Mg3CdO4 [Pm-3m], -0.5% biaxial strain in the (111) plane by DFT-HSE06 (remark: doubtful: the step to a band edge, which was taken from another method's bands, may not hold here) -> theoretical band-gap energy 2.6 eV
trigonal ordered Cd0.5Zn0.5O [P3m1], (10-10) plane strained biaxially by -0.75% by DFT-PBEsol -> theoretical band-gap energy 0.0 eV
tetragonal Fe5B2Si [I4/mcm] by RPBE -> theoretical band-gap energy 0.0 eV [expt.: band gap 0 eV (metallic, no gap)]
GdAlO3 [R-3c], +3% uniaxial strain along [1-100] by DFT-PBE (remark: doubtful: the cells may differ in a second way, such as a distortion that only some of them made, so their differences needn't come from the stated change) -> theoretical band-gap energy 2.9 eV [expt.: unstrained GdAlO3 (Pnma): optical gap 7.08 eV (host exciton energy)]
NbSSe, free-standing 2D crystal, uniaxially strained in-plane by +1.5%, normal to a shortest lattice vector by DFT-PBEsol -> theoretical band-gap energy 0.0 eV
CdGeBr6, sheet by DFT-PBE -> theoretical band-gap energy 1.6 eV
rhombohedral LaFeO3 [R3m] by vdW-DF-C09 -> theoretical band-gap energy 0.6 eV
monoclinic ZrO2 [C2/m] by DFT-PBEsol -> theoretical band-gap energy 4.4 eV [expt.: ZrO2 (phase not stated): band gap 5.7 eV (approximate)]
cubic Li2KInF6 [Fm-3m] by PBE0@PBE -> theoretical band-gap energy 7.1 eV
orthorhombic ordered Ga0.5Al0.5N [Pmn21], biaxially strained by +1.6% in the (001) plane, cell otherwise fixed by HSE06@PBE -> theoretical band-gap energy 3.8 eV
rhombohedral ordered Sn0.5Ge0.5S0.5Te0.5 [R3m], applied [1-100]–[0001] shear of +3.38% by SCAN -> theoretical band-gap energy 0.3 eV
CsCl-type CsBr [Pm-3m] by GW (G₀W₀@PBE) -> theoretical band-gap energy 6.5 eV [expt.: band gap 7.3 eV (CsCl type, mostly low-temperature values)]
Mg3ZnO4 [Pm-3m], +1% uniaxial strain along [110], other dimensions held by DFT-PBE -> theoretical band-gap energy 2.0 eV
hexagonal GeSb4Te7 [P-3m1] by HSE06@PBE (remark: doubtful: the step to a band edge, which was taken from another method's bands, may not hold here) -> theoretical band-gap energy 0.2 eV [expt.: GeSb4Te7 (amorphous): optical gap 0.5 eV (film, optical transmission)]
W3MoSe12 [P4], at 2 GPa by revPBE -> theoretical band-gap energy 0.4 eV
KI [Pm-3m] by HSE06@PBE -> theoretical band-gap energy 4.1 eV [expt.: KI (rock salt, Fm-3m): band gap 6.34 eV (mostly low-temperature values)]
orthorhombic B4NPAs2 [Pmm2], at 3 GPa by DFT-HSE06 -> theoretical band-gap energy 0.0 eV
Hg3S2Se [C2], -1% biaxial strain in the (001) plane by PBE+D3(BJ) -> theoretical band-gap energy 0.9 eV
rocksalt RbI [Fm-3m] by HSE06@PBE -> theoretical band-gap energy 4.7 eV [expt.: band gap 6.1 eV (rocksalt)]
monoclinic Sn3SSeTe [Cm] by DFT-PBE -> theoretical band-gap energy 0.0 eV
hexagonal TaMo3S8 [P-6m2] by vdW-DF-cx -> theoretical band-gap energy 0.0 eV
trigonal HfZr2O6 [P-3m1] by DFT-HSE06 -> theoretical band-gap energy 5.1 eV
GaVS2Se2 [Pm] by DFT (LDA) -> theoretical band-gap energy 0.0 eV
monoclinic PdAuSn6Bi2 [P2], (100) plane strained biaxially by -2.4% by DFT-PBEsol -> theoretical band-gap energy 0.0 eV
tetragonal CaCu2O2 [I41/amd], keeping the SrCu2O2 lattice by LDA+U -> theoretical band-gap energy 1.8 eV
alpha-cristobalite-like CO2 by GW (G₀W₀@PBE) -> theoretical band-gap energy 9.7 eV
rhombohedral ordered Ga0.5Al0.5As0.5Sb0.5 [R3m] by DFT (LDA) (remark: doubtful: the gap is so narrow that the bands may be crossed or inverted) -> theoretical band-gap energy 0.1 eV
rocksalt AgCl [Fm-3m], applied [001]–[110] shear of +3% by HSE06@PBE -> theoretical band-gap energy 2.3 eV [expt.: unstrained AgCl (Fm-3m): band gap 3.33 eV]
cubic Cs2PbSnBr6 [Fm-3m], +0.8% uniaxial deformation along [001] by HSE06@PBE -> theoretical band-gap energy 1.5 eV
tetragonal KTi2TaO6 [P4mm] by RPBE (remark: not the ground state) -> theoretical band-gap energy 0.0 eV
A-type Y2O3 by PBE0 -> theoretical band-gap energy 6.5 eV [expt.: Y2O3 (Ia-3): band gap 5.8 eV]
trigonal NbS2 [P-3m1], (0001) plane strained biaxially by +2% by GFN1-xTB (tight binding) -> theoretical band-gap energy 0.0 eV [expt.: unstrained NbS2 (P63/mmc): band gap 0 eV (a metal, no gap)]